Simulation summary

compound, symmetry, case, functional, remark, result, experiment
Hf3ZrC4, I4/mmm, -, PET-OMat-S (machine-learned potential), -, formation energy per atom -0.98 eV atom⁻¹, -
Pb2SrO2Br2, C2/m, cell parameters taken from SrPb2O2Cl2, r2SCAN+rVV10, -, avg. NN distance r_NN 2.491 Å; mean Br-site bond distance (CN = 2) 2.971 Å, -
LuCuSe2, R-3m, -, optPBE-vdW, -, volume per atom 28.3 Å³/atom, -
W4Al, I4/m, -, HSE06, -, min. optical phonon freq. at Γ (imag. as negative) 155.0 cm^-1, -
SnInNb6, Pm-3, -2% axial strain in the [001] direction, PET-MAD-S 1.6 (machine-learned potential), -, E_strain 3.893 meV/atom; σ_uniaxial (tensile > 0) -3.351 GPa, -
Al5WTi2, Pmm2, -, MACE-MPA-0 (machine-learned potential), -, formation energy per atom -0.26 eV atom⁻¹, -
Ru2LaMgGe2, P4mm, -, r2SCAN+rVV10, -, volume per atom 19.8 Å³/atom, -
BiMgK, P4/nmm, -, PBEsol0, -, highest Gamma-point phonon wavenumber of the calculated cell 260.0 cm^-1, -
Pt2Al3, I4/mmm, on the lattice of Ru2Al3, HSEsol, without LO-TO splitting, highest-frequency Γ mode without LO–TO splitting 404 cm^-1, -
Sn2PtPdS8, P-1, +3.6% biaxial strain parallel to (100), r2SCAN+D3(BJ), without LO-TO splitting, highest-frequency Γ mode without LO–TO splitting 331 cm^-1, -
tetradymite-type Sb2SeTe2, -, shear strain of +2.25% between the [1-100] and [0001] directions, HSE06+D3(BJ), -, E_strain 1.552 meV/atom; shearing stress 0.719 GPa, -
W3S8O, Cmmm, pressure: 6 GPa, r2SCAN-L, -, D(E) averaged from about 0.4 eV below to about 0.4 eV above E_F 0.500 states/eV per atom, -
Ba2SbBr, P4/mmm, -, SOGGA, -, D(E) averaged from about 0.2 eV below to about 0.2 eV above E_F 0.146 states/eV per atom; G_VRH 16.01 GPa; polycrystalline Young's modulus (Hill) 40.48 GPa; elastic stiffness coefficient c11 45.16 GPa; elastic stiffness coefficient c12 27.89 GPa; elastic stiffness coefficient c13 5.52 GPa, -
Zn6ZrSc, P-6m2, -, PBEsol, -, bulk modulus B_0 103 GPa, -
Cs2SeCl4Br2, I4/mmm, +1.5% biaxial strain parallel to (001), PBEsol, -, volume per atom 31.8 Å³/atom, -
SiSe2O6, P21/c, -, r2SCAN, -, ε_s 7.1, -
shcherbinaite (vanadia), -, "+4.5% strain along the [010] axis, no transverse cell relaxation", r2SCAN, -, computed direct band gap 2.444 eV, "unstrained V2O5 (Pmmn): smallest direct gap = 2.3 eV (powder, diffuse reflectance)"
ScZnS2, R-3m, -, HSE06, -, min. optical phonon freq. at Γ (imag. as negative) 79.87 cm^-1, -
Zn2AgSrSi2, P-3m1, -, PET-OMat-S (machine-learned potential), -, formation energy per atom -0.12 eV atom⁻¹, -
MoWC, P-3m1, -, PET-MAD-S 1.6 (machine-learned potential), -, elastic stiffness coefficient c44 108.0 GPa; Poisson's ratio (Voigt–Reuss–Hill average) 0.315; longitudinal wave speed c_L in a polycrystal 5.861 km s⁻¹; polycrystalline shear wave velocity 3.045 km s⁻¹; θ_D from the mean sound velocity 437.4 K, -
GaAlAsSb, Cc, -, r2SCAN, -, volume per atom 25.8 Å³/atom, -
In2Ga3P3O3, Pmm2, -, PBEsol, -, orientationally averaged effective hole mass (harmonic average) 0.232 mₑ, -
NiSrSi, P4/nmm, -, PBEsol, without LO-TO splitting, highest-frequency Γ mode without LO–TO splitting 359 cm^-1, -
Pt3Zr3GeSi2, Imm2, -, PBEsol, -, volume per atom 18.8 Å³/atom, -
CdMgSSe, P3m1, pressure: 2 GPa, PET-OMat-S (machine-learned potential), -, "min. optical phonon freq. at Γ (imag. as negative) 54.47 cm^-1; mean phonon thermal conductivity κ_ph at a temperature of 300 K 7.404 W/m-K; lattice contribution to the thermal conductivity normal to the c axis at 300 K 8.097 W/m-K; c-axis κ_lat at 300 K 6.019 W/m-K; isotopically pure lattice thermal conductivity κ_pure at 300 K, averaged over x, y and z 7.630 W/m-K", -
NaKTeBr6, P312, -, r2SCAN+D3(BJ)-ATM, -, volume per atom 35.3 Å³/atom, -
Sr2HFCl2, P-4m2, -, optPBE-vdW, -, G_VRH 24.93 GPa; polycrystalline Young's modulus (Hill) 63.36 GPa; elastic stiffness coefficient c11 81.72 GPa; elastic stiffness coefficient c12 24.04 GPa; elastic stiffness coefficient c13 34.48 GPa, -
ZnCs2Cl5, P4/mmm, -, PBEsol, -, formation energy per atom -1.42 eV atom⁻¹, -
RbKH2F4, I422, pressure: 2 GPa, r2SCAN, -, lattice parameter along the a axis 5.640 Å; lattice parameter c 6.836 Å; mass density 3.094 g/cm³; avg. NN distance r_NN 1.542 Å; shortest H–neighbor distance in the first coordination shell 1.135 Å; distance from H to its farthest first-shell neighbor 1.135 Å, -
GaIn2NSb2, P-4m2, -, PBEsol, -, bulk modulus B_0 63 GPa, -
manganese gallium sulfide (MnGa2S4), I-4, "+3% (001) biaxial strain, out-of-plane dimension fixed", r2SCAN+rVV10, -, largest on-site spin moment 4.397 μB; E_strain 11.06 meV/atom; mean in-plane stress σ_∥ (positive = tensile) 2.600 GPa, -
Sn2Ba, P-3m1, -, rev-vdW-DF2, -, volume per atom 35.3 Å³/atom, "volume = 34.65 Å³/atom (293 K, diffraction)"